Computed values

When AgInSe2O8 in C2/m is calculated with r2SCAN meta-GGA, the unit-cell parameter a is 8.429 angstrom, the unit cell dimension b is 5.608 angstrom, the lattice parameter c is 7.414 angstrom, the density is 4.820 g/cc, the average nearest-neighbor distance ⟨dNN⟩ is 1.744 angstrom and the lattice angle β of the conventional cell is 90.73 deg.

We ran r2SCAN meta-GGA on Al3AsSb2 in P3m1 (at 0.5 GPa) and found that its unit-cell parameter a is 4.244 angstrom, its lattice parameter c is 10.40 angstrom, its density is 4.087 g/cc, its average nearest-neighbor distance ⟨dNN⟩ is 2.560 angstrom, its distance from arsenic to the closest atom in its first coordination shell is 2.461 angstrom and its first-shell As bond distance (max.) is 2.553 angstrom.

When MnIn in P6/mmm (uniaxially strained by +1% along [11-20]) is calculated with r2SCAN meta-GGA, the unit-cell parameter a is 5.610 angstrom, the lattice parameter c is 4.690 angstrom, the density is 6.574 g/cc, the average nearest-neighbor distance ⟨dNN⟩ is 2.821 angstrom, the distance from indium to the closest atom in its first coordination shell is 2.805 angstrom and the first-shell In bond distance (max.) is 3.252 angstrom.

We ran r2SCAN meta-GGA on V2GaC in P6_3/mmc (-1.5% isotropic strain within the (0001) plane) and found that its unit-cell parameter a is 2.874 angstrom, its lattice parameter c is 12.93 angstrom, its density is 6.593 g/cc, its average nearest-neighbor distance ⟨dNN⟩ is 2.172 angstrom, its distance from gallium to the closest atom in its first coordination shell is 2.689 angstrom and its first-shell Ga bond distance (max.) is 2.874 angstrom. In experiments on unstrained V2GaC (P63/mmc), a = 2.937, c = 12.875 Å (295 K, powder XRD) and the density is 6.39 g/cm³ (theoretical density from lattice parameters).

We ran r2SCAN meta-GGA on Pd3B in P6_322 and found that its unit-cell parameter a is 5.034 angstrom, its lattice parameter c is 4.839 angstrom, its density is 10.32 g/cc and its average nearest-neighbor distance ⟨dNN⟩ is 2.091 angstrom. As measured, Pd3B (Pnma) has a density of 10.925 g/cm³ (X-ray).

We ran HSE06 hybrid DFT on Rb2TlI3 in Immm (-1.5% isotropic strain within the (001) plane) and found that its unit-cell parameter a is 5.107 angstrom, its unit cell dimension b is 7.217 angstrom, its lattice parameter c is 15.77 angstrom, its density is 4.320 g/cc, its average nearest-neighbor distance ⟨dNN⟩ is 3.601 angstrom and its distance from thallium to the closest atom in its first coordination shell is 3.592 angstrom.

When Cu2CoBr4 in I-42m is calculated with HSE06 hybrid DFT, the unit-cell parameter a is 5.794 angstrom, the lattice parameter c is 11.11 angstrom, the density is 4.505 g/cc, the average nearest-neighbor distance ⟨dNN⟩ is 2.445 angstrom and the mean interatomic distance between copper and its 4 nearest neighbouring atoms is 2.483 angstrom.

We ran r2SCAN meta-GGA on KY2BiO6 in R3 (at 8 GPa) and found that its unit-cell parameter a is 5.763 angstrom, its lattice parameter c is 15.12 angstrom, its density is 5.977 g/cc, its average nearest-neighbor distance ⟨dNN⟩ is 2.158 angstrom and its average distance from the Y site to its 6 nearest neighbors is 2.255 angstrom.

When CrAu3 in Pm-3m is calculated with r2SCAN meta-GGA, the unit-cell parameter a is 4.089 angstrom, the density is 15.61 g/cc and the average nearest-neighbor distance ⟨dNN⟩ is 2.892 angstrom.

When RbSiH2 in C2 (-1% isotropic strain within the (100) plane) is calculated with r2SCAN meta-GGA, the unit-cell parameter a is 11.74 angstrom, the unit cell dimension b is 5.421 angstrom, the lattice parameter c is 7.906 angstrom, the density is 2.004 g/cc, the average nearest-neighbor distance ⟨dNN⟩ is 1.867 angstrom and the distance from silicon to the closest atom in its first coordination shell is 1.536 angstrom.

When InSbSeTe2 in C2/m is calculated with r2SCAN+D3(BJ), the unit-cell parameter a is 20.24 angstrom, the unit cell dimension b is 4.152 angstrom, the lattice parameter c is 7.303 angstrom, the density is 6.216 g/cc, the average nearest-neighbor distance ⟨dNN⟩ is 2.837 angstrom and the lattice angle β of the conventional cell is 96.30 deg.

When MnO in Cmc2_1 is calculated with HSE06 hybrid DFT, the unit-cell parameter a is 3.407 angstrom, the unit cell dimension b is 5.725 angstrom, the lattice parameter c is 5.410 angstrom, the density is 4.466 g/cc, the average nearest-neighbor distance ⟨dNN⟩ is 2.045 angstrom and the distance from manganese to the closest atom in its first coordination shell is 2.045 angstrom. In experiments on MnO (rock salt, Fm-3m), the density is 5.365 g/cm³ (298 K, X-ray).

When MgZnO2 in P-4m2 (-4.5% isotropic strain within the (001) plane) is calculated with r2SCAN meta-GGA, the unit-cell parameter a is 3.085 angstrom, the lattice parameter c is 9.634 angstrom, the density is 4.408 g/cc, the average nearest-neighbor distance ⟨dNN⟩ is 1.951 angstrom, the distance from zinc to the closest atom in its first coordination shell is 1.963 angstrom and the first-shell Zn bond distance (max.) is 1.968 angstrom.

When VB2 in R-3m (uniaxially strained by -1.6% along [0001]) is calculated with r2SCAN meta-GGA, the unit-cell parameter a is 2.940 angstrom, the lattice parameter c is 19.70 angstrom, the density is 4.904 g/cc, the average nearest-neighbor distance ⟨dNN⟩ is 1.867 angstrom, the distance from boron to the closest atom in its first coordination shell is 1.698 angstrom and the first-shell B bond distance (max.) is 1.793 angstrom. Experimentally, unstrained VB2 (P6/mmm) has a density of 5.05 g/cm³.

When SrBi2O6 in P-31m (pressure: 6 GPa) is calculated with r2SCAN meta-GGA, the unit-cell parameter a is 5.522 angstrom, the lattice parameter c is 5.092 angstrom, the density is 7.428 g/cc, the average nearest-neighbor distance ⟨dNN⟩ is 2.136 angstrom, the distance from oxygen to the closest atom in its first coordination shell is 2.093 angstrom and the first-shell O bond distance (max.) is 2.093 angstrom. When SrBi2O6 (P-31m) at ambient pressure is measured, a = 5.541, c = 5.34 Å (diffraction).

When Ga2AlP2As in I-4m2 (pressure: 3 GPa) is calculated with r2SCAN meta-GGA, the unit-cell parameter a is 3.871 angstrom, the lattice parameter c is 16.36 angstrom, the density is 4.108 g/cc, the average nearest-neighbor distance ⟨dNN⟩ is 2.359 angstrom, the distance from arsenic to the closest atom in its first coordination shell is 2.404 angstrom and the first-shell As bond distance (max.) is 2.404 angstrom.

We ran DFT (PBEsol) on ZrCoNiGa in Imm2 and found that its unit-cell parameter a is 4.247 angstrom, its unit cell dimension b is 4.247 angstrom, its lattice parameter c is 6.005 angstrom, its density is 8.542 g/cc, its average nearest-neighbor distance ⟨dNN⟩ is 2.600 angstrom and its mean interatomic distance between zirconium and its 8 nearest neighbouring atoms is 2.601 angstrom.

When Ag3SiF7 in Cm (+4.5% isotropic strain within the (100) plane) is calculated with DFT (PBEsol) (remark: doubtful: a label or description may not fit the structure that was computed), the unit-cell parameter a is 7.387 angstrom, the lattice parameter c is 6.115 angstrom and the density is 5.298 g/cc.

We ran HSE06 hybrid DFT on LiC2O2 in C2/m (-1% isotropic strain within the (010) plane) and found that its unit-cell parameter a is 7.247 angstrom, its unit cell dimension b is 9.553 angstrom, its lattice parameter c is 3.315 angstrom, its density is 1.883 g/cc, its average nearest-neighbor distance ⟨dNN⟩ is 1.384 angstrom and its distance from oxygen to the closest atom in its first coordination shell is 1.241 angstrom. In the lab, LiC2O2 (C2/m) shows a = 7.107, b = 9.563, c = 3.297 Å (295 K, X-ray powder diffraction, on the paper's own axes).

We ran r2SCAN meta-GGA on Sc3As2S in Immm (pressure: 15 GPa) and found that its unit-cell parameter a is 3.658 angstrom, its unit cell dimension b is 5.179 angstrom, its lattice parameter c is 10.97 angstrom, its density is 5.061 g/cc, its average nearest-neighbor distance ⟨dNN⟩ is 2.577 angstrom and its distance from scandium to the closest atom in its first coordination shell is 2.565 angstrom.

We ran r2SCAN meta-GGA on L21 NbRu2Al and found that its unit-cell parameter a is 6.154 angstrom, its density is 9.177 g/cc, its average nearest-neighbor distance ⟨dNN⟩ is 2.665 angstrom, its distance from ruthenium to the closest atom in its first coordination shell is 2.665 angstrom and its first-shell Ru bond distance (max.) is 2.665 angstrom. In the lab, it shows a = 6.15 Å (295 K, powder X-ray diffraction).

We ran r2SCAN meta-GGA on CdTe in Cmc2_1 and found that its unit-cell parameter a is 4.634 angstrom, its unit cell dimension b is 8.020 angstrom, its lattice parameter c is 7.597 angstrom, its density is 5.647 g/cc, its average nearest-neighbor distance ⟨dNN⟩ is 2.839 angstrom and its mean interatomic distance between cadmium and its 4 nearest neighbouring atoms is 2.841 angstrom. In experiments on CdTe (zincblende, F-43m), the density is 5.8 g/cm³ (300 K).

We ran r2SCAN meta-GGA on Ba2Lu2O5 in P4/mmm (+3% isotropic strain within the (001) plane) and found that its unit-cell parameter a is 4.436 angstrom, its lattice parameter c is 8.133 angstrom, its density is 7.309 g/cc, its average nearest-neighbor distance ⟨dNN⟩ is 2.333 angstrom, its distance from barium to the closest atom in its first coordination shell is 2.828 angstrom and its first-shell Ba bond distance (max.) is 3.204 angstrom.

When Cd2Hg2ZnSe5 in R3m is calculated with r2SCAN meta-GGA, the unit-cell parameter a is 4.280 angstrom, the lattice parameter c is 52.69 angstrom, the density is 6.475 g/cc, the average nearest-neighbor distance ⟨dNN⟩ is 2.599 angstrom, the distance from mercury to the closest atom in its first coordination shell is 2.653 angstrom and the first-shell Hg bond distance (max.) is 2.661 angstrom.